Calculated properties

Formula, Symmetry, Case, measured, Functional, Remark, Result
Al3CoTi2, P4/mmm, -, -, r2SCAN meta-GGA, -, lowest optical phonon at the zone centre (negative if imaginary) 149.8 cm⁻¹
silicon carbide, Cmmm, -, SiC (R3m): volume = 10.35 Å³/atom (diffraction), r2SCAN+D3(BJ), -, volume 14.3 Å³/atom
Al3Mo3Nb2TaTi3, Cmm2, -, -, DFT (PBEsol), -, longitudinal speed of sound in a polycrystal 5.970 km/s; transverse speed of sound in a polycrystal 3.217 km/s; elastic Debye temperature 423.9 K
wurtzite gallium(III) arsenide, -, shear strain of +4.5% between the [0001] and [11-20] directions, "GaAs (P63mc): highest zone-centre phonon = 267 cm⁻¹ (nanostructure, Raman scattering at room temperature)", DFT-LDA, without LO-TO splitting, highest zone-center phonon frequency 275 cm-1
Cd2RaP2, P-3m1, -, -, WC, -, mean electron effective mass 0.05 m_e
YRb2SbTe4, P2/m, at the lattice parameters of K2YSbTe4, -, r2SCAN meta-GGA, -, calculated band gap 1.48 eV
Co2Ti2Dy, I4/mmm, -, -, BEEF-vdW, "doubtful: the run may have ended in a false, metastable or unconverged electronic or spin state", density of states within about 0.2 eV of the Fermi level 1.850 states/eV per atom; spin polarisation near the Fermi level -54.30 %; largest spin moment on one atom 4.626 μB
Al5CuMo2, P4/mmm, -, -, mBEEF, -, density of states within about 0.2 eV of the Fermi level 0.099 states/eV per atom